Simulation summary

Q: What does DFT (PBEsol) give for CsRhSe2 (space group P-3m1)?
A: The volume per atom is 25.0 Å^3/atom.

Task: estimate the HSE06 hybrid DFT result for RbYRuH6 (space group F-43m).
Answer: volume per atom 11.5 Å^3/atom

Task: estimate the r2SCAN meta-GGA result for HfMg5 (space group Cmmm).
Answer: mass density 3.786 g/cm³, mean nearest-neighbor separation 3.051 Å, lattice constant a 4.402 Å, length of lattice vector b 12.98 Å, lattice constant c 4.605 Å and mean bond length between the Mg site and its 12 nearest neighbours 3.146 Å

Task: estimate the HSE06 hybrid DFT result for YNi2GeAs (space group I4mm).
Answer: calculated band gap 0.00 eV

Q: What does DFT (PBEsol) give for LaPd5Sn2 (space group I4/mmm)?
A: The volume per atom is 18.0 Å^3/atom.

Task: estimate the HISS result for Ga5C3N (space group P63mc) (keeping the Al5C3N lattice).
Answer: calculated band gap 1.91 eV

Q: What does HSE06 hybrid DFT give for Hf2W (space group C2/m)?
A: The volume per atom is 20.1 Å^3/atom.

Task: estimate the DFT (PBEsol) result for Nb2Mo3Si (space group Cmmm).
Answer: volume per atom 15.5 Å^3/atom

Q: What does MACE-MPA-0 (machine-learned potential) give for NiCuAg3 (space group Cm) (remark: without LO-TO splitting)?
A: The top zone-centre optical mode is 177 cm-1.

Experimentally, Ba2In2O5 (Ima2) has an optical gap of 2.94 eV (at an unstated temperature, by diffuse reflectance spectroscopy, on a polycrystal).
Task: estimate the r²SCAN+D4 result for Ba2In2O5 (space group I-42m).
Answer: calculated Eg (direct) 2.387 eV

Task: estimate the DFT (PBEsol) result for MgScIrRh (space group F-43m).
Answer: volume per atom 15.4 Å^3/atom

Task: estimate the DFT (PBEsol) result for FeRhF6 (space group R-3).
Answer: lowest q = 0 optical phonon frequency ν_opt (minus sign if imaginary) 133.6 cm-1

Q: What does PET-OMat-S (machine-learned potential) give for Mo4C3 (space group R3m) (remark: without LO-TO splitting)?
A: The top zone-centre optical mode is 674 cm-1.

Task: estimate the DFT (PBEsol) result for Pd2AuIn4 (space group C2/m) (+1.5% [010]/[001] shear strain).
Answer: mean nearest-neighbor separation 2.717 Å, minimum distance from Au to its nearest neighbors 2.760 Å and longest Au bond length in the first coordination shell 2.868 Å

Q: What does DFT (PBEsol) give for SrInZn2Ga (space group Imm2)?
A: The volume per atom is 21.3 Å^3/atom.

Q: What does DFT (PBEsol) give for BiNbO4 (space group C2/c) (ε_biax = +2% in the (001) plane)?
A: The strain energy per atom is 5.176 meV per atom and the average in-plane normal stress (+ tensile, − compressive) is 2.920 GPa.